DFT results

With GGA-PBE, we obtain for rhombohedral LiHNb2O6 in R3, no. 146 (external pressure of 1.5 GPa) a cell volume per atom of 9.8 Å3/atom.

Calculations on Cd4S3Te in P3m1 (-3.6% biaxial strain in the (0001) plane) with vdW-DF-C09 yield a cell volume per atom of 26.2 Å3/atom.

Experiment gives unstrained Mo3Ga (Pm-3n) a volume of 15.06 Å³/atom (30 K, diffraction). Calculations on A15 Mo3Ga in Pm-3n (+1.2% biaxial strain in the (110) plane) with GGA-PBEsol yield a cell volume per atom of 15.1 Å3/atom.

Experiment gives NbN (P63/mmc) a volume of 10.55 Å³/atom (diffraction). Calculations on delta′-NbN in P6_3/mmc, no. 194 (initial space group P63/mmc) with PET-MAD-S 1.6 (machine-learned potential) yield a cell volume per atom of 10.7 Å3/atom.